As measured, BP (F-43m) has a volume of 11.77 Å³/atom (diffraction). When zinc-blende BP in F-43m, #216 is calculated with DFT-PBE, the average volume per atom is 12 Å³ per atom.

In experiments on unstrained ScAl3C3 (P63/mmc), a = 3.355, c = 16.776 Å. When ScAl3C3 in P63/mmc (+2.25% biaxial strain in the (0001) plane) is calculated with DFT (r2SCAN), the a is 3.422 Å, the lattice parameter c is 16.57 Å, the ρ is 3.202 g/cc, the average nearest-neighbor distance is 2.083 Å, the minimum first-shell coordination distance d_min of C is 1.975 Å and the d_max from C to its first coordination shell is 2.094 Å.

When In4Sb3As in P-43m, #215 is calculated with DFT (LDA), the average volume per atom is 32 Å³ per atom.

We ran DFT-PBEsol on Al3Nb3N8 in Pm, #6 and found that its average distance from the Nb site to its 4 nearest neighbors is 1.950 Å.

We ran DFT (LDA) on Ir2Si in P63/mmc, #194 (under 20 GPa) and found that its DOS within ~0.2 eV of EF is 0.438 states/eV per atom.

We ran DFT (r2SCAN) on LiMnO2 in Fddd, #70 and found that its magnetic moment per atom is 0.0 μB/atom.

Measurements on unstrained TiO2 (rutile, P42/mnm) find a smallest direct gap of 3.2 eV. We ran GW (G0W0@PBEsol) on rutile (TiO2) ((001) biaxial strain, ε = +1%) and found that its calculated Eg^dir is 3.392 eV.

When Co3NiSi2 in Amm2 is calculated with DFT-PBE, the magnetic moment per atom is 0.2 μB/atom.

We ran GFN1-xTB (tight binding) on CuPt-ordered Ga2PAs and found that its G_VRH is 34.34 GPa, its VRH-averaged elastic modulus E is 87.17 GPa, its elastic constant C11 is 115.0 GPa, its elastic constant C12 is 41.28 GPa, its elastic constant C13 is 33.22 GPa and its elastic constant C33 is 121.1 GPa.

We ran PBE0@PBE on MgZn3S2Se2 in P3m1, #156 (uniaxially strained by +1% along [1-100]) and found that its calculated Eg^dir is 3.356 eV.

When RuIr2Si6 in P-3m1 is calculated with MACE-MPA-0 (machine-learned potential), the average volume per atom is 16 Å³ per atom.

When ScBN2 in R3m, #160 is calculated with SevenNet-l3i5 (machine-learned potential), the heat of formation is -0.8 eV/atom.

When YCuV3O8 in P3m1, #156 is calculated with DFT (r2SCAN), the magnetic moment per atom is 0.2 μB/atom.

We ran PET-OMAD-S (machine-learned potential) on CdZnS2 in P3m1, #156 (keeping the CdZnSe2 lattice) and found that its elastic constant C44 is 21.53 GPa, its Poisson's ratio (Voigt–Reuss–Hill average) is 0.226, its polycrystalline longitudinal elastic wave velocity vl is 4.045 km/s, its polycrystalline shear wave velocity is 2.406 km/s and its θD from elastic constants is 270.6 K.

We ran DFT (LDA) on Sn5Ge11 in Pm, #6 (remark: doubtful: it includes the strain energy of another functional's geometry) and found that its heat of formation is 0.1 eV/atom.

When Sc7GaN8 in C2/m, #12 is calculated with DFT-PBE (remark: doubtful: the gap is so narrow that the bands may be inverted), the conduction-band effective mass is 0.27 m_e.

In the lab, ZrS2 (P-3m1) shows a band gap of 1.82 eV. We ran r2SCAN+D3(BJ) on ZrS2 in P63mc, #186 and found that its calculated bandgap is 1.3 eV.

Experimentally, SiC (P63mc) has a volume of 10.34 Å³/atom (diffraction). We ran DFT (LDA) on wurtzite SiC (input structure: wurtzite (B4)) and found that its average volume per atom is 10 Å³ per atom.

We ran DFT-PBEsol on AgNaO in P4/mmm (at 2.5 GPa) and found that its a is 3.301 Å, its lattice parameter c is 4.044 Å, its ρ is 5.535 g/cc, its average nearest-neighbor distance is 2.126 Å and its average distance from the Na site to its 4 nearest neighbors is 2.334 Å.

We ran DFT-PBE on a sheet of Ti2SeTe3 (remark: doubtful) and found that its ionisation energy is 5.2 eV.

We ran DFT-PBE on FeSe in P63/mmc, #194 (keeping the MnSe lattice) and found that its softest optical mode frequency at q = 0 (negative if unstable) is 74.60 cm⁻¹.

We ran DFT-PBEsol on MnPtAgSn in F-43m, #216 and found that its ρ is 11.92 g/cc, its average nearest-neighbor distance is 2.784 Å, its a is 6.428 Å and its average distance from the Sn site to its 8 nearest neighbors is 2.784 Å.

We ran PET-MAD-S 1.6 (machine-learned potential) on WRuN2 in P63/mmc, #194 and found that its bulk modulus is 308 GPa.

When SrCa2F6 in I4/mmm, #139 ((001) biaxial strain, ε = +1%) is calculated with DFT-PBE, the conduction-band effective mass is 0.56 m_e.